DFT results

Fe₂OCl₄ (No. 15) | r²SCAN+U+rVV10 | average volume per atom 25 Å3/atom
MnWCl7 (P42/mmc) | r²SCAN+rVV10 | average volume per atom 28 Å3/atom
NdTaO4 (P21/c) | r²SCAN+rVV10 | average volume per atom 13 Å3/atom [experiment: NdTaO4 (C2/c): volume = 13.06 Å³/atom (diffraction)]
N₂TeS₂Cl₂ (No. 15) | r²SCAN+D4 | average volume per atom 23 Å3/atom
FeMn₂Cl₆ (No. 18) | r²SCAN+U | average volume per atom 22 Å3/atom
Ba₂CO₂F₄ (No. 12) | DFT-r2SCAN | average volume per atom 19 Å3/atom
beryllium phosphorus nitride (No. 11) | DFT-PBE | average volume per atom 10 Å3/atom
Cu₇S₈ (No. 166) | DFT-r2SCAN | average volume per atom 17 Å3/atom
SnAg₂K₂Se₄ (No. 13) | DFT-PBE | average volume per atom 29 Å3/atom [experiment: volume = 27.74 Å³/atom (diffraction)]
NaLiOs2O6 (Pc) | DFT-r2SCAN | average volume per atom 10 Å3/atom
MnZnS₂ (No. 122) | DFT-r2SCAN | average volume per atom 20 Å3/atom
Ir₂ErSi (No. 62) | DFT-PBE | average volume per atom 17 Å3/atom
Au₂PbS₂ (No. 92) | r²SCAN+rVV10 | average volume per atom 24 Å3/atom
GaInS₂ (No. 187) | rev-vdW-DF2 | average volume per atom 24 Å3/atom
AlCuNa₂P₂ (No. 72) | r²SCAN+rVV10 | average volume per atom 18 Å3/atom
OsMnO₄ (No. 14) | DFT-r2SCAN | average volume per atom 10 Å3/atom